Calculated properties

* cubic sodium (space group Im-3m): GGA-PBEsol density of states within about 0.2 eV of the Fermi level 0.458 states/eV per atom, mean Fermi velocity 10.70 10⁵ m/s, Drude plasma energy (mean over directions) 6.037 eV, resistivity times mean free path, ρλ (mean over directions) 13.94 10⁻¹⁶ Ω m²; vs experiment: plasma energy = 5.91 eV (from optical plasma edge, core polarisation neglected)
* AuAlGa (space group R-3m), 2 + 2 superlattice: r²SCAN density of states within about 0.4 eV of the Fermi level 0.272 states/eV per atom, shear modulus (Hill average) 33.06 GPa, Young's modulus (Hill average) 90.02 GPa, Drude plasma energy (mean over directions) 7.983 eV, Drude plasma energy (in the basal plane) 7.974 eV, Drude plasma energy (along c) 8.001 eV
* fcc iridium (space group Fm-3m): PBEsol+SOC density of states within about 0.4 eV of the Fermi level 0.953 states/eV per atom
* antifluorite rubidium sulphide (space group Fm-3m), (110) plane strained biaxially by +1.2%: GGA-PBEsol lowest optical phonon at the zone centre (negative if imaginary) 80.23 cm⁻¹, mean lattice thermal conductivity at 300 K 2.295 W/(m K), mean lattice thermal conductivity at 300 K with a single isotope of each element 2.308 W/(m K)
* tetragonal ordered ScAl0.5In2.5 (space group I4/mmm): GGA-PBEsol calculated band gap 0.0 eV
* wurtzite beryllia, at p = 20 GPa: PBEsol on HSE06 bands+SOC electron mobility at 300 K (mean over directions) 323.3 cm²/(V s), electron mobility at 300 K (in the basal plane) 338.6 cm²/(V s), electron mobility at 300 K (along c) 292.6 cm²/(V s)
* trigonal TaZr2C2N (space group P3m1), cell parameters taken from HfZr2C2N: GGA-PBEsol mean distance to the nearest neighbour 2.271 Å, mean distance from the Ta site to its 6 nearest neighbours 2.250 Å
* antifluorite lithium sulphide: GW (G0W0 from PBE) calculated band gap 5.1 eV
* hexagonal indium(III) nitride: GGA-PBEsol lattice constant a 3.539 Å, lattice constant c 5.716 Å, density 6.901 g/cm³, mean distance to the nearest neighbour 2.157 Å; vs experiment: a = 3.533, c = 5.693 Å (300 K), density = 6.88 g/cm³
* cubic LuBr2 (space group Fm-3m): GGA-PBEsol (remark: without LO-TO splitting) highest zone-center phonon 161 cm⁻¹
* cubic zinc(II) oxide (space group F-43m), +2.4% uniaxial strain parallel to [110]: Tersoff (force field) volume 12 Å³ per atom; vs experiment: unstrained ZnO (P63mc): volume = 11.90 Å³/atom (298 K, diffraction)
* CaF2-type nickel disilicide, at p = 8 GPa: DFT-LDA density of states within about 0.2 eV of the Fermi level 0.285 states/eV per atom, mean Fermi velocity 6.419 10⁵ m/s
* tetragonal ordered ZnS0.5Te0.5 (space group P-4m2): HSE calculated smallest direct gap 1.923 eV
* trigonal ordered In0.5Al0.5Sb (space group P3m1): GGA-PBEsol (remark: without LO-TO splitting) highest zone-center phonon 305 cm⁻¹
* cubic lithia (space group Fm-3m): GGA-PBE Poisson's ratio (Hill average) 0.175, longitudinal speed of sound in a polycrystal 9.197 km/s, transverse speed of sound in a polycrystal 5.772 km/s, elastic Debye temperature 934.6 K
* rock-salt scandium mononitride, (001) plane strained biaxially by +2.25%: PW91 volume 12 Å³ per atom; vs experiment: unstrained ScN (Fm-3m): volume = 10.94 Å³/atom (diffraction)
* tetragonal YLuV2O8 (space group I-4m2): DFT-LDA bulk modulus 156 GPa
* tetragonal LaPbTe2 (space group P4/mmm): PET-OMAD-S (machine-learned potential) volume 33 Å³ per atom
* orthorhombic Si2As2O (space group Cmc21): GGA-PBEsol formation energy -0.7 eV per atom
* tetragonal ordered Rb0.5K0.5Br (space group P4/mmm): HSE calculated band gap 5.6 eV
* trigonal Pt2Al3 (space group P-3m1), +3% (0001) biaxial strain, out-of-plane dimension fixed: GGA-PBEsol density of states within about 0.2 eV of the Fermi level 0.187 states/eV per atom, Drude plasma energy (mean over directions) 5.378 eV, Drude plasma energy (in the basal plane) 5.842 eV, resistivity times mean free path, ρλ (mean over directions) 16.95 10⁻¹⁶ Ω m², resistivity times mean free path, ρλ (in the basal plane) 14.36 10⁻¹⁶ Ω m², resistivity times mean free path, ρλ (along c) 26.48 10⁻¹⁶ Ω m²
* rock-salt sodium bromide: GW (G0W0 from PBE) calculated band gap 6.8 eV; vs experiment: band gap = 7.1 eV
* tetragonal ordered AlAs0.5Sb0.5 (space group P-4m2), at p = 3 GPa: PET-OMat-S (machine-learned potential) volume 26 Å³ per atom
* trigonal ordered Ge0.25Si0.75 (space group P3m1), -1.5% uniaxial strain parallel to [0001]: SCAN volume 20 Å³ per atom
* AlBAs2 (space group P-4m2): HSE06@PBE calculated band gap 1.3 eV
* tetragonal InAl2AsSb2 (space group I-4m2): PET-OMAD-S+D3(BJ) (machine-learned potential) volume 28 Å³ per atom
* antifluorite Mg2Sn (space group Fm-3m): GGA-PBEsol (remark: without LO-TO splitting) highest zone-center phonon 215 cm⁻¹; vs experiment: highest zone-centre phonon = 221 cm⁻¹ (antifluorite, ceramic, 300 K, Raman spectroscopy)
* ferroelectric LN (space group R3c), at p = 16 GPa: LAK electron effective mass 1.25 electron masses
* monoclinic Ba2AlGaSi2H2 (space group Cm): GGA-PBEsol longitudinal speed of sound in a polycrystal 4.956 km/s, transverse speed of sound in a polycrystal 3.068 km/s, elastic Debye temperature 370.5 K
* Ti2AlB6 (space group R-3m): GGA-PBEsol bulk modulus 242 GPa
* A15 Ta3Sb: GGA-PBEsol density of states within about 0.2 eV of the Fermi level 0.345 states/eV per atom
* cubic NbWMo2 (space group Fm-3m): GGA-PBEsol formation energy -0.1 eV per atom